DFT results

crystal  space group  method  volume [Å³/atom]  experimental value
Li₂Ba₂BiAs  P-6m2, hexagonal  r²SCAN  30  -
NbCo4Ga  F-43m  PET-OMat-S (machine-learned potential)  12  -
chalcostibite CuSbS₂  Pnma, orthorhombic  GGA-PBEsol  20  volume 20.69 Å³/atom (diffraction)
Mg3Pt2ZnSi2  P3m1  GGA-PBEsol  16  -